DFT results

Task: estimate the DFT (r2SCAN) result for the Ag-Sn-Bi compound Ag6SnBi (Pmm2, no. 25).
Answer: spectral width of the indefinite-permittivity range 0.00 eV and absorptive part ε2 of the interband dielectric function averaged from 800 to 2500 nm 43

Task: estimate the r2SCAN+rVV10 result for C11H15LaO10 (P-1).
Answer: energy above the convex hull 116 meV per atom, energy of cohesion 5.00 eV per atom and ρ 2.11 g/cm3

Q: What does DFT (r2SCAN) give for the Sc-Hf-Ru compound ScHfRu2 (P4/mmm, no. 123)?
A: The reflectance at a wavelength of 450 nm is 43 %, the reflectance at a wavelength of 550 nm is 48 %, the reflectance at a wavelength of 633 nm is 49 % and the reflectance at a wavelength of 650 nm is 48 %.

Task: estimate the DFT (r2SCAN) result for Ba3Au2In (P4/mmm).
Answer: N(EF) with SOC 0.76 per eV per atom

Q: What does DFT (r2SCAN) give for scandium titanium nickel germanide (ScTi2Ni4Ge4) (Immm, no. 71)?
A: The mean net atomic charge of Sc from Bader analysis is 1.56 e, the mean net atomic charge of Ti from Bader analysis is 1.43 e, the mean net atomic charge of Ni from Bader analysis is -0.40 e and the mean net atomic charge of Ge from Bader analysis is -0.70 e.

Q: What does hybrid DFT (HSE06) give for Cs5Cu3I2Cl6 (Cmcm)?
A: The calculated E_gap is 3.82 eV.
Experimentally, it has an optical gap of 3.74 eV (orthorhombic, 1D chain structure, single crystal, optical measurement).

Q: What does hybrid DFT (HSE06) give for Br1 H2 U1 (R-3m, no. 166)?
A: The calculated lowest direct bandgap is 1.67 eV.

Task: estimate the DFT (r2SCAN) result for the Mn-Ru-Ga compound MnRu5Ga4 (P4/mmm, no. 123).
Answer: nearest-neighbour Mn–Ru distance 2.58 angstrom and nearest-neighbour Ru–Ga distance 2.58 angstrom

Q: What does hybrid DFT (HSE06) give for barium iron plutonium oxide (BaFePuO6) (P-31c, no. 163)?
A: The calculated lowest direct bandgap is 2.78 eV.

Q: What does hybrid DFT (HSE06) give for ZrTiTe3 (P21/m)?
A: The maximum absolute site-projected moment within Ti spheres is 0.83 μ_B and the maximum absolute site-projected moment within Zr spheres is 0.17 μ_B.

Task: estimate the DFT (r2SCAN) result for MgRh2Zn2Ga2 (R-3m).
Answer: D(EF) 0.43 per eV per atom

Task: estimate the DFT (r2SCAN) result for the Sr-Ag-Al compound SrAg3Al (Cmcm, no. 63).
Answer: ħω_p (intraband, unscreened) 4.13 eV, smallest eigenvalue of the unscreened plasma frequency tensor 3.22 eV, lowest plasmon energy 8.12 eV, plasmonic quality factor −ε1/ε2 at 633 nm 0.92, solar absorptance of an opaque sample 29 % and luminous transmittance of a 10 nm thick film 34 %